Simulation summary

NbHf2CN2 (I4/mmm) / DFT-LDA (remark: doubtful: it includes the strain energy of another functional's geometry) / formation energy: -1.66 eV/atom
cubic CsO4Cl / r2SCAN meta-GGA / formation energy: -0.74 eV/atom [lab value: CsO4Cl (Pnma): formation enthalpy = -443.1 kJ/mol, or -0.7654 eV/atom (298.15 K, evaluated thermochemical table)]
orthorhombic GeTe, (001)-plane biaxial strain: +2% / rVV10 / volume: 30.0 Å³/atom [lab value: unstrained GeTe (Fm-3m): volume = 27.27 Å³/atom (diffraction)]
CuPt2Hf (I4/mmm) / DFT (PBEsol) / elastic constant C13: 181.4 GPa / elastic constant C33: 331.0 GPa / elastic constant C44: 105.9 GPa / Poisson's ratio (Hill average): 0.327 / longitudinal speed of sound in a polycrystal: 4.431 km/s / transverse speed of sound in a polycrystal: 2.246 km/s
Ga2In3As4Sb (R3m), +2% biaxial strain in (0001), no Poisson relaxation / r2SCAN+D3(BJ)-ATM / energy relative to the unstrained cell: 9.078 meV/atom / mean in-plane stress, positive in tension: 2.559 GPa
Pd2In2Sn (P-3m1) / PET-MAD-S 1.6 (machine-learned potential) / shear modulus (Hill average): 34.49 GPa / Young's modulus (Hill average): 90.77 GPa / elastic constant C11: 126.2 GPa / elastic constant C12: 60.84 GPa / elastic constant C13: 56.75 GPa / elastic constant C33: 137.7 GPa
BiSb3S4Te2 (Pm) / optB86b-vdW / calculated band gap: 0.74 eV
AuLaS2 (Pnnm) / DFT (PBEsol) (remark: doubtful) / hole mass (harmonic mean over directions): 0.715 m_e
LaY (P4/mmm) / PET-OMAD-S (machine-learned potential) / volume: 32.6 Å³/atom
BeAu2SnS4 (I-4) / HSE06 hybrid DFT / calculated smallest direct gap: 0.944 eV
PbSrNa2Br6 (R3) / PET-OMAD-S (machine-learned potential) (remark: without LO-TO splitting) / highest zone-center phonon: 151 cm-1
GaIr2YCa (Imm2) / r2SCAN meta-GGA / longest distance from Ir to its first shell of neighbours: 3.110 Å
GaKCsCl5 (Imm2) / r2SCAN meta-GGA (remark: doubtful: the cell and its end members may not have kept one structure) / energy of mixing from Cs2GaCl5 and K2GaCl5 in the I4mm structure: 9.026 meV/atom
HgCd6Te7 (R3m) / DFT (PBEsol) / bulk modulus: 41 GPa
ScNbSn (P4/nmm), on the lattice of ScNbGe / HSE06 hybrid DFT / density of states within about 0.2 eV of the Fermi level: 0.702 states/eV per atom
HfSi2GeO8 (Cmmm) / DFT (PBEsol) / transverse speed of sound in a polycrystal: 4.759 km/s / elastic Debye temperature: 746.9 K
wurtzite MgSe (P63mc) / RPA@r2SCAN / energy relative to the NiAs type structure: -6.83 meV/atom
SrHOI (P6_3mc), (0001)-plane biaxial strain: -3% / r2SCAN meta-GGA / lowest optical phonon at the zone centre (negative if imaginary): 31.64 cm⁻¹ / mean electronic relative permittivity: 3.359 / long-wavelength refractive index (mean over directions): 1.833 / birefringence (extraordinary less ordinary index): -0.013
MoTa8W3 (Immm) / DFT (PBEsol) / bulk modulus: 239 GPa
Ru3Zr2Hf (P4/mmm) / MACE-MPA-0 (machine-learned potential) / formation energy: -0.70 eV/atom
AlGa5N6 (C222) / DFT (PBEsol) / lowest optical phonon at the zone centre (negative if imaginary): 170.7 cm⁻¹ / mean electronic relative permittivity: 5.699 / mean lattice thermal conductivity at 300 K: 108.1 W/(m K) / mean lattice thermal conductivity at 300 K with a single isotope of each element: 118.4 W/(m K) / long-wavelength refractive index (mean over directions): 2.387
MoGe2 (P6_222) / LAK / volume: 15.5 Å³/atom [lab value: MoGe2 (Pnma): volume = 15.65 Å³/atom (diffraction)]
Pt3Ru2 (R-3m) / r2SCAN+SOC / formation energy: 0.00 eV/atom
P2S3 (P2_1/c) / r2SCAN+D3(BJ)-ATM / formation energy: -0.25 eV/atom [lab value: P2S3 (phase not stated): formation enthalpy = -19.2 kcal/mol (298 K)]
Pt2RhSc (P4/mmm), uniaxial strain ε = +1% along [100] / HISS / density of states within about 0.2 eV of the Fermi level: 0.540 states/eV per atom / mean Fermi velocity: 6.065 10⁵ m/s / energy relative to the unstrained cell: 1.044 meV/atom / uniaxial stress, positive in tension: 2.199 GPa
4H-Ge, starting from the P63/mmc structure / r2SCAN-L / energy relative to the diamond structure: 11.50 meV/atom
CdScS2 (R-3m) / PET-OMAD-S (machine-learned potential) / elastic constant C44: 25.20 GPa / Poisson's ratio (Hill average): 0.289 / longitudinal speed of sound in a polycrystal: 4.626 km/s / transverse speed of sound in a polycrystal: 2.520 km/s / elastic Debye temperature: 311.6 K
SnCuZr (P6_3mc) / DFT-LDA / density of states within about 0.2 eV of the Fermi level: 0.404 states/eV per atom
BaAuIn5 (P4/mmm) / SG4 / lowest optical phonon at the zone centre (negative if imaginary): 50.66 cm⁻¹
Mo3ZrB4 (Pmm2) / DFT (PBEsol) / elastic Debye temperature: 711.1 K
MnS (Cmc2_1), same cell size and shape as MnSe / r2SCANh / largest spin moment on one atom: 4.558 μB [lab value: unstrained MnS (α, Fm-3m): ordered moment = 5 μB (for Mn, 4.2 K)]
InGaS2 (P3m1) / HSE06+D3(BJ) / formation energy: -0.74 eV/atom